Simulation summary

DFT (r2SCAN) run on wurtzite ZnO [P63mc], at 4 GPa finished: volume per atom = 11.6 Å^3/atom; vs experimental value: ZnO (P63mc) at ambient pressure: volume = 11.90 Å³/atom (298 K, diffraction)
Tersoff (force field) run on GeSi3 [P-4m2] finished: volume per atom = 20.6 Å^3/atom
PET-OMat-S (machine-learned potential) run on VCd3 [I4/mmm] (remark: doubtful: it relaxed to a cell whose proportions differ from the given one's by over 8%) finished: volume per atom = 20.3 Å^3/atom
DFT (PBEsol) run on NbVC (niobium vanadium carbide) [No. 156] (remark: without LO-TO splitting) finished: highest phonon wavenumber at q = 0 (without LO–TO splitting) = 654 cm⁻¹
PBE0 run on LuVS4 [I41/amd] finished: computed Eg = 2.12 eV
DFT (PBEsol) run on B2 YZn, -1% biaxial strain in the (001) plane finished: volume per atom = 21.6 Å^3/atom; vs experimental value: unstrained YZn (Pm-3m): volume = 22.56 Å³/atom (diffraction)
DFT (PBEsol) run on villiaumite (sodium fluoride), -1% uniaxial strain along [111] finished: E(ε) − E(0) = 0.282 meV atom⁻¹, σ (uniaxial, tension positive) = -0.667 GPa
MACE-MPA-0 (machine-learned potential) run on intermetallic NiRuAl [No. 156], on the lattice of NiCuAl (remark: without LO-TO splitting) finished: highest phonon wavenumber at q = 0 (without LO–TO splitting) = 376 cm⁻¹
PET-MAD-S 1.6 (machine-learned potential) run on RbSnAs (rubidium tin arsenide) [No. 186] finished: volume per atom = 33.5 Å^3/atom
DFT (PBEsol) run on SrAlSiH [No. 156] finished: bulk elastic modulus = 55 GPa
DFT (PBEsol) run on cubic trilithium bismuthide finished: shear modulus (VRH average) = 23.46 GPa, E_VRH = 55.85 GPa, elastic stiffness constant C11 = 41.89 GPa, elastic stiffness constant C12 = 24.13 GPa, elastic stiffness constant C44 = 43.90 GPa
PET-OMAD-S (machine-learned potential) run on 3C-carborundum [No. 216], at 8 GPa finished: longitudinal acoustic velocity (polycrystalline average) = 12.03 km/s, isotropic aggregate VS = 7.323 km/s, θD^el = 1118 K; vs experimental value: SiC (3C, F-43m) at ambient pressure: Debye temperature = 1200 K (300 K); SiC (cubic, F-43m) at ambient pressure: longitudinal speed of sound = 11.2 km/s; SiC (phase not stated) at ambient pressure: transverse speed of sound = 7.27 km/s (approximate)